Within HISS, the (10-10) facet of TiNi3Zn2 (P-3m1, trigonal) (3.5 Å film) is found to have a calculated energy gap of 0.00 eV. Within DFT-r2SCAN, the (110) facet of Sc3TiIr4 (P4/mmm, tetragonal) (8.7 Å film) is found to have a calculated energy gap of 0.00 eV. The (110) facet of Pb2SeTe (I4_1/amd, tetragonal) (8.9 Å film) was studied in DFT-HSE06, where its calculated energy gap equals 1.52 eV. When bulk PbSe0.5Te0.5 (alloy, Fm-3m) is measured, the band gap is 0.3 eV (300 K, optical gap). A slab model of the (10-10) surface of Y3CuAl5 (about 12 Å thick (on the ordered crystal's own axes)) was studied in optB86b-vdW+U+SOC, where its calculated energy gap equals 0.00 eV. Within HSE12s, MgZrNi2Bi2 (I-42d) is found to have a calculated energy gap of 0.15 eV. Within HISS, the (10-10) surface of KBr3 (R-3m) (10.7 Å film) is found to have a calculated energy gap of 3.53 eV. Within N12, ThTlTe2Br (P2_1/m, monoclinic) is found to have a calculated energy gap of 1.59 eV. Within DFT-HSE06, Sc2Ge2Te5 (Cm, monoclinic) is found to have a calculated energy gap of 1.16 eV. The (10-10) facet of GaAl2N3 (P31m, trigonal) (14.1 Å film) was studied in sX-LDA, where its calculated energy gap equals 3.51 eV. Experimentally, GaAl2N3 (alloy, P63mc) has a band gap of 4.87 eV (film, optical transmittance and reflectance). Within HSEsol, the (11-20) facet of CsICl6 (R-3m, rhombohedral) (5.0 Å film) is found to have a calculated energy gap of 3.04 eV. The (11-20) facet of C40 VSi2 (P6_422, hexagonal) (9.8 Å film) was studied in DFT (LDA), where its calculated energy gap equals 0.00 eV. Experimentally, bulk VSi2 (P6222) has a band gap of 0 eV (a metal, no gap). The (100) facet of GaAl4PSb4 (Imm2, orthorhombic) (6.4 Å film) was studied in DFT-HSE06, where its calculated energy gap equals 0.68 eV. Within DFT-HSE06, a slab model of the (100) surface of AgIn (about 13 Å thick (on the ordered crystal's own axes), with Al for the outermost In) is found to have a calculated energy gap of 0.00 eV. The (110) facet of MgFeRhPt (F-43m, cubic) (8.6 Å film) was studied in DFT-HSE06, where its calculated energy gap equals 0.00 eV. The (10-10) facet of Mg3PtPd2Ga3 (P-62m, hexagonal) (18.0 Å film) was studied in DFT-r2SCAN, where its calculated energy gap equals 0.00 eV. CdHg2Zn2S5 (Cm, monoclinic) was studied in DFT-HSE06, where its calculated energy gap equals 1.63 eV. Within DFT-HSE06, a (001) film of Sc2Zr2N3 (about 11 Å thick (on the ordered crystal's own axes), with Hf for the outermost Zr) is found to have a calculated energy gap of 0.00 eV. Within HISS, the (100) facet of Cd3SnSe4 (I-42m, tetragonal) (9.4 Å film) is found to have a calculated energy gap of 0.67 eV. Within r2SCAN+SOC, YIrSi3 (I4mm, tetragonal) is found to have a calculated energy gap of 0.00 eV. The (010) surface of Ca2PF (Pmmn) (4.2 Å film) was studied in HSE12s, where its calculated energy gap equals 0.85 eV. Cs5AuBr4 (I4/mmm) was studied in SCAN+rVV10, where its calculated energy gap equals 3.28 eV. Within MS-B86bl, the (100) facet of ThRh2B2C (I4/mmm, tetragonal) (3.8 Å film) is found to have a calculated energy gap of 0.00 eV. The (11-20) facet of Sr2AsCl (R-3m, rhombohedral) (4.5 Å film) was studied in HISS, where its calculated energy gap equals 1.88 eV. PdAu2Sn2Sb2 (C2/m, monoclinic) was studied in PBEsol+DMFT, where its calculated energy gap equals 0.00 eV. Within DFT-PBEsol, Ac4O4Br3Cl (I4mm, tetragonal) is found to have a calculated energy gap of 4.03 eV. Within DFT-HSE06, the (11-20) facet of Hf3NbN4 (R-3m, rhombohedral) (7.9 Å film) is found to have a calculated energy gap of 0.00 eV. Sr2CuGaO3S (P4/nmm, tetragonal) was studied in DFT-r2SCAN, where its calculated energy gap equals 1.19 eV. Experiment gives it a band gap of 2.43 eV (powder, diffuse reflectance). Within DFT-HSE06, the (11-20) surface of UCuGe (P-6m2) (6.1 Å film) is found to have a calculated energy gap of 0.00 eV. Within DFT-HSE06, the (10-10) surface of Hf2GaN (P63/mmc) (13.8 Å film) is found to have a calculated energy gap of 0.00 eV. Within BEEF-vdW, the (001) facet of InNiO3 (Pnma, orthorhombic) (10.2 Å film) is found to have a calculated energy gap of 0.00 eV. Within GAM, the (100) facet of CaTl2Br4 (C2/m, monoclinic) (12.2 Å film) is found to have a calculated energy gap of 3.34 eV. CoPTe (P2_1/c, monoclinic) was studied in DFT (LDA), where its calculated energy gap equals 0.00 eV.